DFT results

LaH2F in P6/mmm, no. 191, uniaxial [11-20] strain of +2%, laterally clamped
functional: HSE06@PBE
calculated minimum vertical band gap: 3.163 eV

Se in P3121, no. 152
functional: hybrid DFT (HSE06)
calculated minimum vertical band gap: 1.122 eV
experiment: smallest direct gap = 1.95 eV (at an unstated temperature)